Calculated properties

We ran HSE06@PBE on KTaO3 (space group Pnma) and found that its calculated E_g^dir is 3.515 eV. When KTaO3 (Pm-3m) is measured, the smallest direct gap is 4.15 eV (295 K, spectroscopic ellipsometry).
We ran GLLB-SC on AlPS4 (space group I222) and found that its calculated E_g^dir is 4.610 eV.
We ran LDA (VWN) on trigonal MgZnSSe (space group #156) (ε_[0001] = -0.8%, uniaxial) and found that its calculated E_g^dir is 1.762 eV.
We ran HSEsol on PbSb2O6-type CaSb2O6 (space group #162) (ε_biax = +2.4% in the (10-10) plane, all other strains zero) and found that its calculated E_g^dir is 4.477 eV.
When WMoS2Se2 (space group Pm) (-1.5% biaxial strain in the (001) plane) is calculated with HSE06@PBE, the calculated E_g^dir is 1.831 eV. In the lab, WMoS2Se2 (alloy, P63/mmc) shows an optical gap of 1.74 eV (nanostructure, UV-Vis absorbance).
We ran PBE on HfZrSnO6 (space group P3m1) and found that its calculated E_g^dir is 3.025 eV.
When trigonal KTlI2 (space group #164) is calculated with PBE0@PBE, the calculated E_g^dir is 4.296 eV.
When monoclinic GeSi2O6 (space group #5) (ε_biax = +1.5% in the (010) plane, all other strains zero) is calculated with PBE, the calculated E_g^dir is 4.505 eV.
When rhombohedral Al2O3 (space group #148) is calculated with PBEsol, the calculated E_g^dir is 5.840 eV. As measured, Al2O3 (α, corundum, R-3c) has a band gap of 8.75 eV.
When t-HfO2 ([001], [100] shear strain component = +3%) is calculated with HSE06@PBE, the calculated E_g^dir is 6.613 eV. Experiment gives unstrained HfO2 (monoclinic, P21/c) a smallest direct gap of 5.61 eV (powder, 300 K, diffuse reflectance).
When cubic CaSrHfZrO6 (space group #216) is calculated with LDA, the calculated E_g^dir is 3.427 eV.
When trigonal Mo4SSe7 (space group #156) (ε_biax = +2% in the (0001) plane, all other strains zero) is calculated with HSE06@PBE, the calculated E_g^dir is 1.123 eV.